Measurements on SiO2 (P42/mnm) find an optical gap of 8.75 eV (single crystal, 290 K, optical absorption threshold). Calculations on stishovite (silicon(IV) oxide) with GLLB-SC yield a calculated band gap of 8.24 eV.
Calculations on Ga6PN5 (P31m) with r2SCAN yield an electron effective mass m* of 0.17 m_e.
Calculations on a freestanding sheet of H2ZnO2 (under an in-plane biaxial strain of +0.5%) with PBE yield a calculated band gap of 2.28 eV.
Calculations on Zn4SSe3 (Pm) with Stillinger-Weber (force field) yield an E_rel (reference: Cm ordering, 42% unlike pairs) of 1.054 meV atom⁻¹.
Calculations on PbSnSSe (Amm2) with GW (G0W0 from PBE) (remark: doubtful: the step to a band edge, which was taken from another method's bands, may not hold here) yield a calculated band gap of 1.04 eV.
Calculations on Li2TaAsO6 (R-3) with PBEsol yield an electron effective mass m* of 0.68 m_e.
With r2SCAN, we obtain for GaAlB2N4 (Amm2) a calculated band gap of 3.66 eV.
With PW91, we obtain for SrCaTi2O6 (P4/mmm) (remark: doubtful) a direction-averaged hole mass m_h (harmonic mean) of 1.098 m_e.
With PBE, we obtain for TlBi2 (P6/mmm) a volume per atom of 32.7 A^3/atom.
With PBE, we obtain for CsGeI2Br (Fmmm) a mass density of 4.389 g/cm^3, an average nearest-neighbor distance ⟨d_NN⟩ of 3.145 Å, a unit cell dimension a of 8.679 Å, a unit-cell edge length b of 11.83 Å and a c-axis lattice parameter of 15.90 Å.
With HSEsol, we obtain for a freestanding sheet of In4TeS3 (under an in-plane biaxial strain of +1%) (remark: doubtful) a VBM depth below vacuum of 6.13 eV.
In the lab, Li3PO4 (Pmn21) shows a = 6.13, c = 4.87 Å (powder X-ray diffraction, on the paper's own axes). In the lab, unstrained Li3PO4 (lithiophosphate, Pmn21) shows a density of 2.46 g/cm³ (measured specific gravity). Calculations on beta-lithium orthophosphate ((100) in-plane biaxial strain of +0.75%) with PBE yield a unit cell dimension a of 6.115 Å, a unit-cell edge length b of 5.314 Å, a c-axis lattice parameter of 4.935 Å, a mass density of 2.398 g/cm^3, an average nearest-neighbor distance ⟨d_NN⟩ of 1.707 Å and a d_min(P–first shell) of 1.559 Å.
With PBE+D3(BJ), we obtain for W3MoSe8 (P-6m2) ((0001) in-plane biaxial strain of +0.5%) a direction-averaged hole mass m_h (harmonic mean) of 0.847 m_e, an E_strained − E_unstrained of 0.648 meV atom⁻¹ and a direction-averaged in-plane stress σ_ip (positive for tension) of 1.128 GPa.
With r2SCAN, we obtain for TaNbP2 (Imm2) a distance from P to its farthest first-shell neighbor of 2.540 Å.
As measured, BiFeO3 (perovskite, R3c) has an ordered moment of 3.7 μB (for Fe, neutron diffraction). Calculations on BiFeO3 (R3c) (spins ferromagnetic) with PBEsol yield an average DOS within approximately ±0.2 eV of the Fermi level of 0.607 states/eV per atom, a degree of spin polarisation around E_F of -60.47 % and a highest spin moment of any atom of 2.847 μ_B.
Calculations on Ba8EuB6N12 (Pm-3m) with PBE+U yield a highest spin moment of any atom of 6.710 μ_B.
With PBE, we obtain for Mn6FeNi7 (P4/mmm) (-3% biaxial strain in the (001) plane) a volume per atom of 12.3 A^3/atom.
Calculations on InSn2 (P2) with PBEsol yield a volume per atom of 26.7 A^3/atom.
In experiments on RuSi (P213), a = 4.7 Å (cubic, T^4) and the density is 8.25 g/cm³ (FeSi type). With PBE, we obtain for B20 ruthenium monosilicide a unit cell dimension a of 4.735 Å, a mass density of 8.080 g/cm^3 and an average nearest-neighbor distance ⟨d_NN⟩ of 2.392 Å.
With r2SCAN, we obtain for ScZn2Se3F (P-6m2) a calculated band gap of 1.35 eV.
Calculations on Bi2RuFeO6 (Pmm2) ((100) in-plane biaxial strain of +0.5%) with rev-vdW-DF2 (remark: doubtful) yield a volume per atom of 13.4 A^3/atom.
With SevenNet-0 (machine-learned potential), we obtain for KBaH3 (Pm-3m) a lowest q = 0 optical phonon frequency ν_opt (minus sign if imaginary) of -561.1 1/cm.
Calculations on BeCd3S3Se (R3m) with PET-OMAD-S (machine-learned potential) yield a lowest q = 0 optical phonon frequency ν_opt (minus sign if imaginary) of 29.48 1/cm.
With PBE+D3(BJ), we obtain for ReNbMo2S8 (P-6m2) a mass density of 5.742 g/cm^3, an average nearest-neighbor distance ⟨d_NN⟩ of 2.412 Å, a unit cell dimension a of 3.201 Å, a c-axis lattice parameter of 23.71 Å and a mean Nb-site bond distance (CN = 6) of 2.443 Å.